At the LDA level, stishovite (SiO₂) in #136 (under 2 GPa) shows a V/N of 8 A^3/atom. Measurements on SiO2 (P42/mnm) at ambient pressure find a volume of 7.79 Å³/atom (diffraction).
According to PBEsol, TaZrC₂ in #141 has a V/N of 12 A^3/atom.
According to PBEsol, HfBr₂ in #225 has a V/N of 23 A^3/atom.
At the PET-OMAD-S (machine-learned potential) level, AlN (under 4.5 GPa) shows a V/N of 10 A^3/atom. When AlN (P63mc) at ambient pressure is measured, the volume is 10.43 Å³/atom (diffraction).
At the MACE-MPA-0 (machine-learned potential) level, Pd₂Si in #225 shows a V/N of 16 A^3/atom. In the lab, Pd2Si (P-62m) shows a volume of 13.94 Å³/atom (diffraction).
According to GFN1-xTB (tight binding), GaAs (-3% isotropic strain within the (111) plane) has a V/N of 23 A^3/atom. When unstrained GaAs (F-43m) is measured, the volume is 22.59 Å³/atom (diffraction).
At the optB86b-vdW level, Cu shows a V/N of 12 A^3/atom. In experiments on it, the volume is 11.60 Å³/atom (diffraction).
At the PET-OMat-S (machine-learned potential) level, BeAl₂C₂ in #164 shows a V/N of 10 A^3/atom.